{"compound": "NaCl-type RbI", "method": "GW (G₀W₀@LDA)", "calculated VBM–CBM gap [eV]": 5.88, "experimental value": "band gap 6.1 eV (rocksalt)"}
{"compound": "orthorhombic BiOBr", "space_group": "Pnma", "system": "under biaxial strain of +2.25% in the (001) plane", "method": "HSEsol", "calculated VBM–CBM gap [eV]": 3.62, "experimental value": "unstrained BiOBr (matlockite (PbFCl type), P4/nmm): band gap 2.8 eV (approximate)"}
{"compound": "Ga3AlAs4", "space_group": "P3m1", "system": "at 1 GPa", "method": "HSEsol", "calculated VBM–CBM gap [eV]": 1.23, "experimental value": "Ga0.75Al0.25As (alloy, F-43m): band gap 1.81 eV (film, 300 K, direct, reflectivity)"}
{"compound": "cubic Ga₄ZnCdO₈", "space_group": "F-43m", "method": "HSE06@PBE", "calculated VBM–CBM gap [eV]": 3.60}
{"compound": "PbTiO3", "space_group": "R3m", "system": "+2% uniaxial strain along [0001], other dimensions held", "method": "GW (G₀W₀@PBE)", "calculated VBM–CBM gap [eV]": 3.79}
{"compound": "altaite (PbTe)", "method": "GGA-PBE", "calculated VBM–CBM gap [eV]": 0.83, "experimental value": "band gap 0.31 eV (cubic, 298 K)"}
{"compound": "orthorhombic Li₂GeO₃", "space_group": "Cmc2₁", "system": "under biaxial strain of -2.4% in the (001) plane", "method": "PBE+D3", "calculated VBM–CBM gap [eV]": 3.83, "experimental value": "unstrained Li2GeO3 (Cmc21): optical gap 6.0 eV"}
{"compound": "tetragonal Cs₂ClBr", "space_group": "P4/mmm", "method": "HSE06+D3(BJ)", "calculated VBM–CBM gap [eV]": 5.62}
{"compound": "orthorhombic HfAl₂SrO₆", "space_group": "Imm2", "method": "GW (G₀W₀@PBE)", "calculated VBM–CBM gap [eV]": 5.99}
{"compound": "orthorhombic NbZrO₄", "space_group": "P2₁2₁2", "method": "MS2", "remark": "doubtful: a missing or small moment may come from starting with too little spin, or none", "calculated VBM–CBM gap [eV]": 0.00}
{"compound": "monoclinic AlInScN₃", "space_group": "Cc", "method": "HSEsol", "calculated VBM–CBM gap [eV]": 3.39}
{"compound": "La6CdInC2", "space_group": "P4/mmm", "system": "+2.4% biaxial strain in the (110) plane", "method": "LAK", "calculated VBM–CBM gap [eV]": 0.00}